Calculated properties

HfPd2Ag (space group P4/mmm), Zr substituting for Hf, 1 in 8 | DFT (PBEsol) | density of states within about 0.4 eV of the Fermi energy 0.354 states/eV per atom
MgTe (space group P42/mnm) | SOGGA | volume 35 Å^3/atom [lab value: MgTe (P63mc): volume 32.42 Å³/atom (diffraction)]
Ba8Au2P (space group C2/m) | DFT (PBEsol) | theoretical band gap 0.0 eV
TiS2, 2D sheet | hybrid DFT (HSE06) | electron affinity (EA) 5.5 eV
RbNbS3 (space group Cmc21), (010) slab, 12.1 Å thick film | DFT (r2SCAN) | IP 4.7 eV
WPd3Cu2 (space group P4/mmm), (110) slab, 3.9 Å thick film | DFT (PBEsol) | vacuum work function 4.9 eV
Ti3TaMo8 (space group Immm) | EAM (force field) | bulk modulus B 211 GPa
GeAs2Te4 (space group R-3m), P substituting for Ge, 1 in 4 | SG4 (remark: doubtful: it includes the strain energy of another functional's geometry) | substitution energy E_sub 1.3 eV
ScRhGaAl4 (space group P4/mmm), neutral Rh vacancy, 28-atom cell | DFT (r2SCAN) | density of states within about 0.4 eV of the Fermi energy 0.311 states/eV per atom
BaNi3Ga2 (space group P-1), (100) slab, 8.2 Å thick film | DFT (PBEsol) | surface energy σ 1.2 J/m2
BaAuGe (space group P-6m2) | DFT (PBEsol) | volume 27 Å^3/atom
Sc2RuAgC (space group P4/mmm), N substituting for C, 1 in 6 | DFT (r2SCAN) | density of states within about 0.4 eV of the Fermi energy 0.469 states/eV per atom